Simulation summary

monoclinic BaTiO3 in P21/m, yttrium-on-barium substitution (Y_Ba), 1 out of 6 / DD-r2SCANH / theoretical widest band gap in the vicinity of the Fermi level 3.647 eV / theoretical E_LUMO − E_HOMO 3.091 eV / cell spin magnetic moment 1 μB / maximum site-projected spin moment 0.649 μB [expt.: undoped BaTiO3 (P4mm): band gap 3.1 eV (bulk)]
rhombohedral InGaZnO4 in R3m, germanium-on-zinc substitution (Ge_Zn), 1 out of 4 / r2SCAN+SOC / theoretical widest band gap in the vicinity of the Fermi level 1.192 eV / theoretical E_LUMO − E_HOMO 0.765 eV [expt.: undoped InGaZnO4 (R-3m): band gap 3.27 eV (powder, optical gap)]
monoclinic In2AlP3 in Pm / HSE06 hybrid DFT / theoretical widest band gap in the vicinity of the Fermi level 2.104 eV / theoretical E_LUMO − E_HOMO 2.104 eV
monoclinic Pb3CdSnTe5 in Cm, silver-on-lead substitution (Ag_Pb) (site 2 of 3), 1 out of 9 / HSE06 hybrid DFT / theoretical widest band gap in the vicinity of the Fermi level 0.693 eV / theoretical E_LUMO − E_HOMO 0.000 eV
trigonal InAl2PAs2 in P3m1, mercury-on-aluminum substitution (Hg_Al) (site 4 of 4), 1 out of 16 / r2SCAN+D3(BJ) / theoretical widest band gap in the vicinity of the Fermi level 1.236 eV / theoretical E_LUMO − E_HOMO 0.000 eV
orthorhombic BaP2O4H4 in Ccce, neutral hydrogen interstitial (H_i), 44 atoms/cell / r2SCAN+D3(BJ) / theoretical widest band gap in the vicinity of the Fermi level 2.996 eV / theoretical E_LUMO − E_HOMO 1.502 eV
tetragonal ordered Ge0.125Si0.875 in P-4m2, neutral antisite germanium on the silicon sublattice (Ge_Si) (site 1 of 4), 64 atoms/cell / DD-RSH-CAM / theoretical widest band gap in the vicinity of the Fermi level 1.042 eV / theoretical E_LUMO − E_HOMO 1.042 eV
orthorhombic Bi2Al4O9 in Pbam, indium-on-aluminum substitution (In_Al) (6-fold site), 1 out of 8 / DD-r2SCANH+SOC / theoretical widest band gap in the vicinity of the Fermi level 5.189 eV / theoretical E_LUMO − E_HOMO 5.189 eV
Mo2RuTe4 in P1 / HSE06 hybrid DFT / theoretical widest band gap in the vicinity of the Fermi level 0.637 eV / theoretical E_LUMO − E_HOMO 0.637 eV
anti-bixbyite Mg3N2, tin-on-magnesium substitution (Sn_Mg), 1 out of 24 / DD-r2SCANH / theoretical widest band gap in the vicinity of the Fermi level 1.549 eV / theoretical E_LUMO − E_HOMO 1.433 eV [expt.: undoped Mg3N2 (Ia-3): band gap 2.8 eV]
orthorhombic Sr2ZnS3 in Pnma, phosphorus-on-sulfur substitution (P_S) (site 2 of 3), 1 out of 24 / DD-r2SCANH (remark: doubtful) / theoretical widest band gap in the vicinity of the Fermi level 1.955 eV
monoclinic CsTaI6 in C2/c / DD-RSH-CAM / theoretical widest band gap in the vicinity of the Fermi level 2.152 eV / theoretical E_LUMO − E_HOMO 2.152 eV
ordered In0.875Ga0.125Se, neutral vacancy on the selenium sublattice (V_Se) (site 1 of 4) in a sheet, 32 atoms/cell / HISS / theoretical widest band gap in the vicinity of the Fermi level 1.337 eV / theoretical E_LUMO − E_HOMO 1.337 eV
orthorhombic ZnSiO3 in Ibam, lead-on-zinc substitution (Pb_Zn), 1 out of 8 / CAM-B3LYP+SOC / theoretical widest band gap in the vicinity of the Fermi level 7.728 eV / theoretical E_LUMO − E_HOMO 7.728 eV
rhombohedral Ba2BiNbO6 in R3 / optB88-vdW / theoretical widest band gap in the vicinity of the Fermi level 2.923 eV / theoretical E_LUMO − E_HOMO 2.923 eV [expt.: Ba2BiNbO6 (double perovskite, R-3): band gap 2.8 eV (film, 300 K, UV-vis-NIR absorption)]
2H-MoTe2 in P63/mmc / HSE06 hybrid DFT / theoretical widest band gap in the vicinity of the Fermi level 1.190 eV / theoretical E_LUMO − E_HOMO 1.190 eV [expt.: band gap 1.0 eV (2H, bulk, indirect)]
Cd2SnSe4 in I-42m / GW (G0W0 from r2SCAN) / theoretical widest band gap in the vicinity of the Fermi level 2.075 eV / theoretical E_LUMO − E_HOMO 2.075 eV
monoclinic Pb7S3SeTe3 in Cm / HSE06 hybrid DFT / theoretical widest band gap in the vicinity of the Fermi level 0.702 eV / theoretical E_LUMO − E_HOMO 0.702 eV
monoclinic BaScAuSe3 in P21/m / HSE06 hybrid DFT / theoretical widest band gap in the vicinity of the Fermi level 0.903 eV / theoretical E_LUMO − E_HOMO 0.903 eV
orthorhombic ordered In0.2Al0.8P0.2As0.8 in Imm2, neutral antisite phosphorus on the indium sublattice (P_In), 50 atoms/cell / HSE06 hybrid DFT / theoretical widest band gap in the vicinity of the Fermi level 0.985 eV / theoretical E_LUMO − E_HOMO 0.666 eV
triclinic KMnCl3 in P-1, chromium-on-manganese substitution (Cr_Mn), 1 out of 6 / HSE06 hybrid DFT / theoretical widest band gap in the vicinity of the Fermi level 3.928 eV / theoretical E_LUMO − E_HOMO 3.928 eV / cell spin magnetic moment 1 μB / maximum site-projected spin moment 4.467 μB
foordite SnNb2O6, zirconium-on-niobium substitution (Zr_Nb), x_Zr = 12.5% / r2SCAN+D3(BJ) / theoretical widest band gap in the vicinity of the Fermi level 1.669 eV / theoretical E_LUMO − E_HOMO 0.000 eV [expt.: undoped SnNb2O6 (C2/c): optical gap 2.33 eV (roughly, with about 2.45 eV in most powders from a flux, at an unstated temperature, by diffuse reflectance)]
tetragonal ordered GaAs0.8Sb0.2 in I-4, neutral antimony interstitial (Sb_i), 40 atoms/cell / r2SCAN+D4 / theoretical widest band gap in the vicinity of the Fermi level 0.382 eV / theoretical E_LUMO − E_HOMO 0.000 eV
tetragonal BaCu2O2 in I41/amd, mercury-on-copper substitution (Hg_Cu), 1 out of 12 / r2SCAN+rVV10 (remark: doubtful) / theoretical widest band gap in the vicinity of the Fermi level 0.662 eV